PET-MAD-S 1.6 (machine-learned potential) run on PdPtLa2 (R-3m) finished: volume = 27.3 Å³ per atom
DFT (r2SCAN) run on Cd2Cu4Si2Te7Se (P1) finished: volume = 27.6 Å³ per atom
DFT-PBEsol run on GeSn2C3 (P1) finished: volume = 17.5 Å³ per atom
DFT (r2SCAN) run on Ti3Ag3Au (Cmcm) (remark: doubtful) finished: volume = 16.9 Å³ per atom
SevenNet-l3i5 (machine-learned potential) run on Ru8Cu2Ni3CoPt2 (I4mm) finished: volume = 13.2 Å³ per atom
PET-MAD-S 1.6 (machine-learned potential) run on AlIn7 (P-6m2) finished: volume = 24.9 Å³ per atom
r2SCAN+rVV10 run on Nb2PdTe6 (C2/m) finished: volume = 27.3 Å³ per atom
SevenNet-0 (machine-learned potential) run on AuCu3ScCa3 (I4/mmm) finished: volume = 21.5 Å³ per atom
r2SCAN+rVV10 run on GaNiSc2 (P4/mmm) finished: volume = 17.0 Å³ per atom
MACE-MPA-0 (machine-learned potential) run on Zn2CdCa (P21/m) finished: volume = 21.5 Å³ per atom
MACE-MPA-0+D3(BJ) (machine-learned potential) run on MgCd3Se4 (P-43m) finished: volume = 28.2 Å³ per atom
EAM (force field) run on Ti3Zr5Ni8 (I4/mmm) finished: volume = 15.0 Å³ per atom
PET-OMAD-S (machine-learned potential) run on Sc6IrSb2 (P-62m) finished: volume = 21.6 Å³ per atom
DFT-PBEsol run on Cu2AgPt (P4/mmm) finished: volume = 13.6 Å³ per atom
MEAM (force field) run on PdCo4 (R-3m) finished: volume = 11.9 Å³ per atom
hybrid DFT (HSE06) run on MgBeSi2AsP3 (P1) finished: volume = 19.2 Å³ per atom
DFT (r2SCAN) run on PbSnTa6 (F4132) finished: volume = 18.8 Å³ per atom
PET-OMat-S (machine-learned potential) run on Ta2Te3 (P21/m) (remark: doubtful: it relaxed to a cell whose proportions differ from the given one's by over 8%) finished: volume = 29.4 Å³ per atom [experiment: Ta2Te3 (C2/m): volume 25.83 Å³/atom (diffraction)]
DFT-PBEsol run on SrBa2S3 (P-3m1) finished: volume = 30.0 Å³ per atom
DFT-PBEsol run on rock salt ruthenium monohydride finished: volume = 7.7 Å³ per atom
DFT-PBEsol run on SnCd2GeAs4 (P-42m) finished: volume = 26.6 Å³ per atom
EAM (force field) run on Ni2PtCo4 (R3m) finished: volume = 11.7 Å³ per atom
hybrid DFT (HSE06) run on Li2MgSiSeS3 (Cm) finished: volume = 20.7 Å³ per atom
DFT-PBEsol run on PbSnCd2As2Sb2 (C2) finished: volume = 31.8 Å³ per atom